rMS-RPBEl run on Ti6MnCo (space group I4/mmm) finished: DOS within ~0.2 eV of E_F = 1.133 states/eV per atom
SCAN run on CdGa2 (space group I4/mmm) (remark: doubtful) finished: DOS within ~0.2 eV of E_F = 0.391 states/eV per atom, avg. Fermi velocity v_F = 12.29 10⁵ m/s
HSE03 run on SrCa3MgIn3 (space group R3m), R3m order with 50% unlike pairs finished: computed energy gap = 0.00 eV
GLLB-SC run on HgTl2PbBr4 (space group No. 12), -1.5% biaxial strain in the (100) plane finished: directionally averaged hole effective mass (harmonic mean) = 0.556 m_e
PBEsol run on CsVSe2 (space group No. 15), no spin finished: mean atomic volume = 31.8 Å³ per atom
DD-RSH-CAM run on RbBiS2 (space group No. 160) finished: computed energy gap = 2.21 eV; vs experiment: RbBiS2 (R-3m): band gap 1.36 eV (300 K, thermal gap)
MACE-MPA-0 (machine-learned potential) run on K2TaBr6 (space group No. 225), +1.2% uniaxial strain along [110] finished: total energy per atom referenced to zero strain = 0.136 meV per atom, stress along the uniaxial loading direction (positive for tension) = 0.104 GPa
r2SCAN run on SnBiS (space group No. 12), at 1.5 GPa finished: computed energy gap = 0.00 eV
r2SCAN run on PuAsTe (space group P4/nmm) finished: formation energy per atom = -1.17 eV atom⁻¹
HSE06 run on Pb3Te4 (space group No. 12) finished: mean atomic volume = 36.5 Å³ per atom
PBEsol run on VO2 (space group No. 225) finished: mean atomic volume = 8.7 Å³ per atom; vs experiment: VO2 (P21/c): volume 9.79 Å³/atom (diffraction)
LDA run on YAlN2 (space group No. 12) finished: electron effective mass = 0.31 m_e